We ran HISS on H4MnBi3NS6 (space group R3) and found that its highest spin magnetic moment among all atomic sites is 4.658 μ_B. When C20H14MnO10 (space group P-1) is calculated with rVV10, the highest spin magnetic moment among all atomic sites is 4.226 μ_B. When FeCSi (space group C2/m) (alternating spin-up and spin-down (010) planes) is calculated with WC, the highest spin magnetic moment among all atomic sites is 0.675 μ_B. We ran HSE06 on NiPdF6 (space group R-3) (spiral order, spins rotating in 90° steps) and found that its highest spin magnetic moment among all atomic sites is 1.742 μ_B and its energy measured from the state obtained with initially parallel spins is -3.455 meV per Ni atom. We ran HSE06 on Cu3Ti2 (space group I4/mmm) (+1% (001) biaxial strain, out-of-plane dimension fixed) (remark: doubtful: the k-mesh, or the interpolation on it, may be too coarse) and found that its highest spin magnetic moment among all atomic sites is 0.608 μ_B. We ran HSE06 on MgV2O4 (space group R3m) (remark: not the ground state) and found that its highest spin magnetic moment among all atomic sites is 1.909 μ_B. Experiment gives MgV2O4 (tetragonally distorted spinel, I-4m2) an ordered moment of 0.47 μB (for V, neutron diffraction). We ran r2SCAN on MnIn2SnO6 (space group R3) (+3% biaxial strain in the (10-10) plane) and found that its highest spin magnetic moment among all atomic sites is 4.537 μ_B, its E(ε) − E(0) is 15.75 meV atom⁻¹ and its average in-plane stress (tensile positive) is 6.821 GPa. We ran r2SCAN+rVV10 on FeGe2F6 (space group P-1) (-2% biaxial strain in the (001) plane) and found that its highest spin magnetic moment among all atomic sites is 3.710 μ_B. When NiCN2 (nickel carbodiimide) (space group Cmcm) is calculated with r2SCAN, the highest spin magnetic moment among all atomic sites is 1.486 μ_B. We ran EV93 on VTa2O6 (space group P42/mnm) ((001) plane strained biaxially by +3%) (remark: not the ground state) and found that its highest spin magnetic moment among all atomic sites is 2.445 μ_B and its median optical transition energy E_med is 4.247 eV. When CuGdOSe (space group P4/nmm) is calculated with TASK, the highest spin magnetic moment among all atomic sites is 6.747 μ_B. When SnCo (space group Pm-3m) (in the unit cell of CoAl) is calculated with LDA (remark: doubtful), the highest spin magnetic moment among all atomic sites is 0.000 μ_B. When K2NaUF6 (space group Fm-3m) is calculated with PBEsol+SOC, the highest spin magnetic moment among all atomic sites is 2.339 μ_B and the maximum absolute local orbital moment is 3.727 μ_B. When MnNa2F6 (space group P-31m) (alternating spin-up and spin-down (0001) planes) is calculated with PBEsol, the highest spin magnetic moment among all atomic sites is 2.487 μ_B and the total energy relative to the ferromagnetically initialized calculation is -0.87 meV per Mn atom. We ran r2SCAN on Ga2Co2Tl2O9 (space group Pbam) and found that its highest spin magnetic moment among all atomic sites is 0.060 μ_B. We ran PBEsol on NiTiO3 (nickel titanate) (space group R-3) (R-3 site ordering, fraction of unlike pairs = 62%) (remark: not the ground state) and found that its highest spin magnetic moment among all atomic sites is 1.489 μ_B and its total energy with respect to the R-3 configuration with 25% unlike-atom pairs is 46.90 meV atom⁻¹. In experiments on NiTiO3 (ilmenite, R-3), the ordered moment is 2.25 μB (for Ni). When Cs2MnF6 (cesium hexafluoromanganate(IV)) (space group P-3m1) ((0001) plane strained biaxially by +1%) is calculated with vdW-DF-cx, the highest spin magnetic moment among all atomic sites is 2.620 μ_B. We ran sX-LDA on WVS3Se (space group P3m1) and found that its highest spin magnetic moment among all atomic sites is 1.658 μ_B. When MnPb4 (space group Fmmm) (-1% biaxial strain in the (001) plane) is calculated with PBEsol (remark: not the ground state), the highest spin magnetic moment among all atomic sites is 3.327 μ_B, the E(ε) − E(0) is 2.167 meV atom⁻¹ and the average in-plane stress (tensile positive) is -1.150 GPa. When FeMgLiO3 (space group Imm2) (+1.5% [001] uniaxial strain, lateral dimensions fixed) is calculated with LMBJ, the highest spin magnetic moment among all atomic sites is 4.090 μ_B. We ran HSE06 on V2ZrTe4 (space group C2/m) and found that its highest spin magnetic moment among all atomic sites is 2.378 μ_B. When LiCrSe2 (space group P-3m1) is calculated with LDA, the highest spin magnetic moment among all atomic sites is 2.783 μ_B. We ran rVV10 on FeBr3 (iron(III) bromide) (space group R-3) and found that its highest spin magnetic moment among all atomic sites is 3.659 μ_B. In experiments on it, the ordered moment is 4.9 μB (single crystal, for Fe, 4.8 K, single-crystal neutron diffraction). When Bi2FeF8 (space group C2/m) (+1.5% (001) biaxial strain, out-of-plane dimension fixed) is calculated with r2SCAN, the highest spin magnetic moment among all atomic sites is 3.540 μ_B, the E(ε) − E(0) is 3.419 meV atom⁻¹ and the average in-plane stress (tensile positive) is 2.445 GPa.